Calculated properties

When a Zn₂Mg₂Se₃Te(010) slab (Cm) (10.4 Å slab) is calculated with HSE06, the computed lowest direct bandgap is 3.067 eV.
When the neutral niobium vacancy in 2H-NbTe₂ (supercell of 24 atoms, under tellurium-rich conditions) is calculated with r2SCAN+rVV10 (remark: doubtful: it includes the strain energy of another functional's geometry), the ΔEf is 1.15 eV.
We ran PBEsol on a neutral Cl vacancy (next to 3 Cd) in a sheet of MgCd2Cl6 (27-atom cell, from the pure elements) and found that its ΔEf is 3.37 eV.
When a neutral platinum-on-tellurium antisite defect in PtSTe (C2/m) (36 atoms/cell) is calculated with HSE12, the N(E) within ~0.4 eV of EF is 0.108 states/eV per atom.
We ran r2SCAN+rVV10 on a sheet of H2CoO2 (P-3m1) (1 layer) and found that its computed band gap Eg is 0.00 eV.
We ran optB88-vdW on the (11-20) surface plane of IrRhCoCu intermetallic (P3m1) (4.0 Å slab) and found that its computed band gap Eg is 0.00 eV.
We ran r2SCAN on V₄Cr₅ intermetallic (C2/m) and found that its calculated density is 7.111 g cm⁻³, its mean NN distance is 2.454 Å, its a-axis length is 8.841 Å, its lattice parameter b is 4.025 Å, its unit-cell parameter c is 7.494 Å and its conventional unit-cell parameter β is 125.7 deg.
We ran r2SCAN on antimony incorporated on the selenium sublattice (next to 4 Ag and 2 Bi) in Ag₃BiSe₄ (silver bismuth selenide) (C2/m) (substitution level 1/16) and found that its substitutional energy is 0.75 eV.
When the neutral aluminum vacancy (next to 6 Ag and 6 Al) in Ag₃Cu₂Al₃ intermetallic (P3m1) (32 atoms per supercell, pure elements as reference) is calculated with WC (remark: doubtful: it includes the strain energy of another functional's geometry), the ΔEf is 0.85 eV.
We ran r2SCAN+SOC on a neutral Zn vacancy (site 2 of 2) in SrPd2Zn (C2/m) (36-atom cell) and found that its N(E) within ~0.4 eV of EF is 0.331 states/eV per atom.
We ran r2SCAN on the neutral titanium vacancy in Ti₆N (titanium nitride) (P-31m) (supercell of 28 atoms, under nitrogen-rich conditions) and found that its ΔEf is 2.53 eV.
When the neutral silicon vacancy (site 1 of 3) in Ca₂CoPt₃Si₄ (calcium cobalt platinum silicide) (P-4m2) (30 atoms per supercell, pure elements as reference) is calculated with r2SCAN, the ΔEf is 1.30 eV.
When the (0001) surface of YF3 (P-3c1) (10.4 Å film) is calculated with SCAN+rVV10, the electron affinity (EA) is 1.19 eV.
We ran HSE06 on the (010) surface plane of NaC (sodium carbide) (Immm) (10.8 Å slab) and found that its electron affinity (EA) is 1.47 eV.
When the (010) surface plane of NbCo₆Al₅ intermetallic (Cmmm) (18.3 Å slab) is calculated with PBEsol, the work function φ is 4.96 eV.
When the (010) surface of Ba4Ag2N (P21/m) (3.8 Å film) is calculated with PBEsol (remark: doubtful: the cells may differ in a second way, such as a distortion that only some of them made, so their differences needn't come from the stated change), the γ_surf is 0.37 J/m2.
When a GaInPSb(100) slab (Pmm2) (6.3 Å slab) is calculated with sX-LDA, the electron affinity (EA) is 4.76 eV.
We ran r2SCAN on a Hg₃Cd₂STe₄(010) slab (Cm) (6.8 Å slab) and found that its electron affinity (EA) is 4.02 eV.
We ran revTPSS on nitrogen incorporated on the arsenic sublattice in SC16 GaAs (substitution level 1/16) (remark: doubtful: it includes the strain energy of another functional's geometry) and found that its substitutional energy is 0.90 eV.
When the (010) surface plane of NbPtGe (niobium platinum germanide) (P2₁/m) (5.8 Å slab) is calculated with PBEsol, the N(E) within ~0.2 eV of EF is 0.881 states/eV per atom.
When NiTaO₄ (nickel tantalum oxide) (I4₁md) is calculated with r2SCAN, the hole effective mass (harmonic mean over directions) is 2.676 m₀ and the highest spin magnetic moment among all atomic sites is 0.990 μ_B.
We ran HSE06 on arsenic incorporated on the copper sublattice in Cu₂Al₃ intermetallic (P-3m1) (substitution level 1/12) (remark: doubtful) and found that its substitutional energy is 1.19 eV.
When the neutral fluorine vacancy (4-fold site) in NbNaRb₂OF₅ (I4mm) (30 atoms/cell) is calculated with r2SCAN (remark: doubtful: the average over energy may be far from the value at the Fermi level itself, and can even change the other way), the N(E) within ~0.4 eV of EF is 0.302 states/eV per atom.
We ran LDA on a neutral Ge vacancy (next to 3 Ge and 1 Si) in SnGe5Si2 (Pmm2) (32-atom cell) and found that its computed E_gap (HOMO-LUMO) is 0.000 eV.
We ran PBEsol on indium incorporated on the gallium sublattice in Mg₂Ga₂Al₃ intermetallic (C2/m) (substitution level 1/8) and found that its substitutional energy is 0.55 eV.
When ruthenium incorporated on the iron sublattice in Zr₃Fe intermetallic (Cmcm) (substitution level 1/6) is calculated with PBEsol, the substitutional energy is -0.41 eV.
When antimony incorporated on the selenium sublattice (site 2 of 3) in a sheet of CuNb₂Se₆ (copper niobium selenide) (substitution level 1/18) is calculated with BLYP, the N(E) within ~0.4 eV of EF is 0.425 states/eV per atom.
We ran HSE06 on the (100) surface plane of Ir₃CuZn₄ intermetallic (I4/mmm) (8.4 Å slab) and found that its N(E) within ~0.2 eV of EF is 0.330 states/eV per atom.
We ran r2SCAN on a sheet of Cu2SnCl6 and found that its electron affinity (EA) is 5.03 eV.
We ran r2SCAN+rVV10 on Ba₂ZrTiO₆ (barium zirconium titanium oxide) (Fm-3m) and found that its computed largest gap near EF is 2.826 eV and its computed E_gap (HOMO-LUMO) is 2.826 eV. In experiments on Ba2ZrTiO6 (alloy, Pm-3m), the band gap is 3.3 eV (diffuse reflectance).
When the neutral chlorine vacancy (site 1 of 3) in La₄CoCl₅ (lanthanum cobalt chloride) (C2/m) (30 atoms per supercell, pure elements as reference) is calculated with HSE06 (remark: doubtful: it includes the strain energy of another functional's geometry), the ΔEf is 4.37 eV.
When an AlBaGeF(101) slab (P4/nmm) (3.9 Å slab) is calculated with HSE06, the computed lowest direct bandgap is 1.301 eV.